DFT results

Calculations on hexagonal Au2VCS (No. 187) with LDA yield a mean atomic volume of 15.9 Å³ per atom. With GGA-PBEsol, we obtain for monoclinic Ga2GeSiO7 (No. 8) a mean atomic volume of 11.0 Å³ per atom. Calculations on 3C-SiC with MS2 yield a mean atomic volume of 10.3 Å³ per atom. Experiment gives SiC (F-43m) a volume of 10.35 Å³/atom (diffraction). Calculations on GaSn (R-3m) with SevenNet-0 (machine-learned potential) (remark: doubtful: it relaxed to a cell whose proportions differ from the given one's by over 8%) yield a mean atomic volume of 24.3 Å³ per atom.